First-principles data

r2SCAN predicts that Al2In4SbPAs4 (Cm, monoclinic) has an average volume per atom of 27.0 A^3/atom.

HSE06 predicts that SrS3 (Aea2, orthorhombic) (+1.2% biaxial strain in the (001) plane) has a longest Sr bond length in the first coordination shell of 3.546 Å and a (001) out-of-plane strain of -1.195 %.

r2SCAN predicts that BaGdO6I (P312, trigonal) has a magnetic moment per atom of 0.78 μ_B/atom.

Stillinger-Weber (force field) gives 6H-ZnS (P63mc) (+3% uniaxial strain along [11-20]) an average volume per atom of 19.9 A^3/atom. When unstrained ZnS (8-layer polytype, P63mc) is measured, the volume is 19.71 Å³/atom (diffraction).

LDA predicts that MgZrPd2 (P6_3/mmc, hexagonal) has a N(E) within ~0.2 eV of EF of 0.627 states/eV per atom.

TM predicts that Ti4CoNiAl5 (Pm, monoclinic) (-1% biaxial strain in the (010) plane) has a N(E) within ~0.4 eV of EF of 0.591 states/eV per atom.

RPA@r2SCAN gives RuGe2 (P4/mmm, tetragonal) a heat of formation of -0.14 eV atom⁻¹.

MS2 gives antifluorite Mg2Si an average volume per atom of 21.0 A^3/atom. Measurements on Mg2Si (Fm-3m) find a volume of 21.22 Å³/atom (diffraction).

r2SCAN predicts that Y2PtZn (P4/mmm) has a θD from elastic constants of 258.0 K.

SevenNet-l3i5 (machine-learned potential) gives BaPb3S4 (P4/mmm, tetragonal) a min. optical phonon freq. at Γ (imag. as negative) of -69.61 cm-1.

HSE06 gives Cs4CrSiBr12 (R-3m, rhombohedral) a N(E) within ~0.4 eV of EF of 0.574 states/eV per atom, a DOS spin polarization near EF of 36.72 % and a maximum spin magnetic moment on a single atom of 2.851 Bohr magnetons.

PBEsol predicts that SrEuPd2As2 (Imm2, orthorhombic) has a N(E) within ~0.4 eV of EF of 1.604 states/eV per atom, a DOS spin polarization near EF of 66.80 % and a maximum spin magnetic moment on a single atom of 6.617 Bohr magnetons.

LDA predicts that Fe7Re6 (R-3m, rhombohedral) has a N(E) within ~0.4 eV of EF of 1.195 states/eV per atom, a DOS spin polarization near EF of -2.81 % and a maximum spin magnetic moment on a single atom of 0.957 Bohr magnetons.

HSE06+D3 predicts that C18H10Cl2 (P-1) (at 3 GPa) has a calculated minimum vertical band gap of 1.599 eV.

MS-B86bl predicts that BaLaN (P4/nmm, tetragonal) has a calculated Eg of 0.00 eV.

PET-OMat-S (machine-learned potential) predicts that PbAuBiSe3 (P2_1/m, monoclinic) has a min. optical phonon freq. at Γ (imag. as negative) of 12.85 cm-1.

r2SCAN gives CaFeNiSi2 (I-4m2, tetragonal) (-1% biaxial strain in the (001) plane) (remark: doubtful: the average over energy may be far from the value at the Fermi level itself, and can even change the other way) a N(E) within ~0.2 eV of EF of 0.369 states/eV per atom.

MS-PBEl gives TiMn2Fe5 (I4/mmm, tetragonal) (at 10 GPa) (remark: doubtful) a N(E) within ~0.2 eV of EF of 0.739 states/eV per atom, a DOS spin polarization near EF of -0.25 % and a maximum spin magnetic moment on a single atom of 1.627 Bohr magnetons.

r2SCAN predicts that LiTaS3 (Pnma, orthorhombic) (+3% biaxial strain in the (010) plane) has a lattice parameter a of 6.258 Å, a unit-cell parameter b of 11.00 Å, a lattice parameter c of 5.909 Å, a density of 4.637 g/cm^3, a mean NN distance of 2.339 Å and a shortest bond length from Li to its first coordination sphere of 2.563 Å.

r2SCAN gives Mo3Ir2NiSi3 (P3m1, trigonal) (on the lattice of Mo3Co2NiSi3) a N(E) within ~0.2 eV of EF of 0.474 states/eV per atom.

WC predicts that SrLiSb (P6_3/mmc, hexagonal) (remark: without LO-TO splitting) has an ω_max(Γ) of 388 cm-1.

PBEsol gives Ag2HfSe3 (C2/m, monoclinic) (at 3 GPa) an electron band mass of 1.64 m₀.

SevenNet-0 (machine-learned potential) predicts that BaMgAg2P2O8 (P-3, trigonal) has a bulk elastic modulus of 82 GPa.

r2SCAN gives MnP-type PdGe (Pnma) (-1.2% biaxial strain in the (001) plane) a lattice parameter a of 5.684 Å, a unit-cell parameter b of 3.540 Å, a lattice parameter c of 6.351 Å, a density of 9.308 g/cm^3, a mean NN distance of 2.486 Å and a shortest bond length from Pd to its first coordination sphere of 2.486 Å. Experimentally, PdGe (Pnma) has a = 5.8, b = 3.5 Å (powder, X-ray diffraction, on the paper's own axes).

r2SCAN+D3(BJ) gives SnNbMo2S8 (P-6m2) an average volume per atom of 19.3 A^3/atom.

PBEsol predicts that Pb3F4Br2 (P-3m1) has an εs of 18.2.

r2SCAN predicts that Ta3Pd (Pm-3n, cubic) has a bulk elastic modulus of 219 GPa.

HSE06 predicts that CoCu (P-3m1, trigonal) has a N(E) within ~0.4 eV of EF of 0.334 states/eV per atom, a DOS spin polarization near EF of -24.86 %, a C11 of 104.4 GPa, a C12 of 199.9 GPa, a C13 of 51.11 GPa and a C33 of 257.1 GPa.

WC gives Ba2CaTaSe6 (C2/m, monoclinic) (remark: doubtful: it includes the strain energy of another functional's geometry) a heat of formation of -1.48 eV atom⁻¹.

PET-OMAD-S (machine-learned potential) gives HgCd2Te3 (Cm, monoclinic) (on the lattice of HgZn2Te3) (remark: doubtful: this method may have relaxed the cell to another structure than the given one) a G_VRH of 10.69 GPa and an E_VRH of 29.42 GPa.

PBEsol+SOC predicts that H4CoO2Br2 (C2/m) has a magnetic moment per atom of 0.33 μ_B/atom.

TM predicts that CO2 (Fm-3m, cubic) has a N(E) within ~0.2 eV of EF of 0.684 states/eV per atom and a mean Fermi velocity ⟨vF⟩ of 4.014 10⁵ m/s.